Simulation summary

Calculations on MnSbS₃ (R3̄, #148) (-0.8% biaxial strain in the (0001) plane) with hybrid DFT (HSE06) yield a net moment of 0.00 μB per atom.
Calculations on BaCa₂F₆ (P3̄m1, #164) (P3m1 order with 33% unlike pairs) with DFT (PBEsol) yield a volume of 15.3 Å³ per atom.
Experiment gives ZnTe (F-43m) a bulk modulus of 51 GPa (cubic ZnS type, mean cation polyhedral modulus, equals crystal's by symmetry). With DFT (LDA), we obtain for sphalerite-type zinc telluride a bulk modulus of 56 GPa.
With DFT (PBEsol), we obtain for Mg₂CdWTe₆ (Fm3̄m, #225) a density of states within about 0.2 eV of the Fermi level of 0.993 states/eV per atom and an energy relative to the Imm2 structure of 447.0 meV/atom.
Calculations on CaNi₂V₂O₈ (R3̄, #148) with DFT (r2SCAN) yield a net moment of 0.00 μB per atom.
When Ge (P63/mmc) is measured, the highest zone-centre phonon is 299 cm⁻¹ (4-layer polytype, powder, Raman). With DFT (r2SCAN), we obtain for lonsdaleite germanium (remark: without LO-TO splitting) a top optical phonon of 299 cm⁻¹.
In the lab, unstrained CrTe (B8_1 (NiAs type), P63/mmc) shows a band gap of 0 eV (metallic, no gap). Calculations on NiAs-type chromium(II) telluride (P6₃/mmc, #194) (+2% uniaxial strain along [11-20], other dimensions held) with SCAN yield a calculated band gap of 0.00 eV.
With HSEsol, we obtain for TaVO5 (C2/m) a calculated smallest direct gap of 2.858 eV.
With PBEsol+D3, we obtain for GaAlN₂ (P3m1, #156) (-1% uniaxial strain along [1-100]) a calculated band gap of 2.60 eV.
With DFT (PBE), we obtain for WO3 (Cmcm) (-2% uniaxial strain along [100]) (remark: doubtful) a mean distance to the nearest neighbour of 1.811 Å and a shortest distance from O to its first shell of neighbours of 1.780 Å.
As measured, AgAuS (petrovskaite) has a density of 9.44 g/cm³ (X-ray density). Calculations on AgAuS (Cmcm, #63) with DFT (PBEsol) yield a density of 9.309 g/cm³, a lattice constant a of 4.492 Å, a lattice constant b of 7.171 Å, a lattice constant c of 7.462 Å and a mean distance from the Au site to its 3 nearest neighbours of 2.514 Å.
With RPBE, we obtain for B2 RhMg a density of states within about 0.2 eV of the Fermi level of 0.643 states/eV per atom and a mean Fermi velocity of 5.848 10⁵ m/s.
With DFT (PBEsol), we obtain for BaFe₂TiO₆ (R3, #146) an energy of formation of -2.16 eV per atom.
Calculations on Bi₂TiFeO₆ (Amm2, #38) with LAK yield a largest spin moment on one atom of 3.622 μB.
Measurements on AlP (F-43m) at ambient pressure find a static permittivity of 9.8 (compilation). With DFT (PBEsol), we obtain for 2H-aluminium phosphide (at 8 GPa) a static permittivity of 10.3.
Calculations on cubic barium titanium oxide (Pm3̄m, #221) with DFT (LDA) yield an energy relative to the R3m structure of 2.05 meV/atom.